| formula | space group | case | theory | remark | result | observed |
|---|---|---|---|---|---|---|
| ScTaV2Re2 | Imm2, No. 44 | shear strain of +2.25% between the [001] and [010] directions | DFT (PBEsol) | - | mean distance to the closest neighbouring atom 2.683 angstrom; minimum distance from Sc to its nearest neighbors 2.974 angstrom; longest center-to-vertex distance in the Sc coordination polyhedron 3.186 angstrom | - |
| SnGe3Si8 | P3m1, No. 156 | - | MACE-MPA-0 (machine-learned potential) | - | volume per atom 22.3 Å³ per atom | - |
| rhombohedral Sb | R-3m, No. 166 | under biaxial strain of +1.5% in the (11-20) plane | DFT (PBEsol) | doubtful | E_strain 2.722 meV/atom | - |
| ScVMo2 | P2/m, No. 10 | under biaxial strain of +3% in the (010) plane | PET-MAD-S 1.6 (machine-learned potential) | without LO-TO splitting | highest phonon wavenumber at q = 0 (without LO–TO splitting) 287 1/cm | - |
| Ga3BP4 | R3m, No. 160 | - | DFT (PBEsol) | - | effective mass of electrons 0.25 mₑ | - |
| vacancy-ordered double perovskite Cs2SnCl6 | - | under biaxial strain of -1.5% in the (001) plane | GLLB-SC | - | calculated lowest direct bandgap 4.937 eV | unstrained Cs2SnCl6 (cubic vacancy-ordered double perovskite, Fm-3m): optical gap 3.97 eV (powder, UV-visible reflectance/absorption) |
| PtCoPd | Imm2, No. 44 | at the lattice parameters of FeCoPd | DFT (PBEsol) | - | electronic density of states near the Fermi level (within about 0.2 eV) 0.959 states/eV per atom; mean Fermi speed 3.401 10⁵ m/s; degree of spin polarisation around E_F -40.74 %; largest local magnetic moment (spin contribution) 1.847 μ_B; direction-averaged Drude plasma frequency 6.200 eV; ρ × λ (directional average) 7.253 10⁻¹⁶ Ω m² | - |
| InGa2As3 | Imm2, No. 44 | +4.5% [001] uniaxial strain | SevenNet-0 (machine-learned potential) | without LO-TO splitting | highest phonon wavenumber at q = 0 (without LO–TO splitting) 211 1/cm | - |
| PbSn3O4 | - | sheet | PW91 | - | calculated lowest direct bandgap 2.686 eV | - |
| RhNiAl2 | C2/m, No. 12 | - | DFT (PBEsol) | - | formation energy -0.56 eV atom⁻¹ | - |
| NbSiC2 | R3m | - | PET-MAD-S 1.6 (machine-learned potential) | - | incompressibility 196 GPa | - |
| GaAlAs2 | Pmn21 | - | B3LYP+D3(BJ)-ATM | - | calculated lowest direct bandgap 1.992 eV | - |